Computed values

r2SCAN0 gives Ti2InC MAX phase an E_f of -0.83 eV/atom.
r²SCAN predicts that Ra3Yb2O5Te in P4/mmm has an E_f of -2.91 eV/atom.
r2SCAN+rVV10 predicts that monoclinic AgTa2Se2S4 in C2/m has an E_f of -0.77 eV/atom.
r2SCAN0 predicts that A15 Ti3Ir has an E_f of -0.66 eV/atom.
r2SCAN+rVV10 predicts that monoclinic Rb2LiNpCl6 in C2/m has an E_f of -2.35 eV/atom.
r2SCAN+U gives orthorhombic CaCoO(AsO4) in P2_12_12_1 an E_f of -1.97 eV/atom.
r2SCAN0 predicts that TiMn2 Laves phase has an E_f of 0.08 eV/atom. When it is measured, the formation enthalpy is -86.75 kJ/mol (298 K, drop calorimetry).
r²SCAN gives orthorhombic LiMnPu2O8 in Cmmm an E_f of -2.46 eV/atom.
r²SCAN predicts that orthorhombic Sm3Ru2Ge2 in Pbcm has an E_f of -0.72 eV/atom.
r2SCAN+U gives tetragonal K2CuZnF6 in P4/mbm an E_f of -2.63 eV/atom.
r²SCAN gives rhombohedral BaSc3(BO3)4 in R32 an E_f of -3.09 eV/atom.
HSEsol gives A15 V3Si in Pm-3n an E_f of -0.58 eV/atom. In experiments on it, the formation enthalpy is -150.62 kJ/mol (298 K).
r2SCAN+rVV10 predicts that monoclinic Tl2CaPaSe4 in P2/m has an E_f of -1.38 eV/atom.
r²SCAN predicts that rhombohedral Sr7Y6F31 in R3 has an E_f of -4.35 eV/atom.
MS2 gives full-Heusler Pd2TiSn an E_f of -0.68 eV/atom.
r2SCAN0 gives orthorhombic BaEr2CuO5 in Pnma an E_f of -3.11 eV/atom.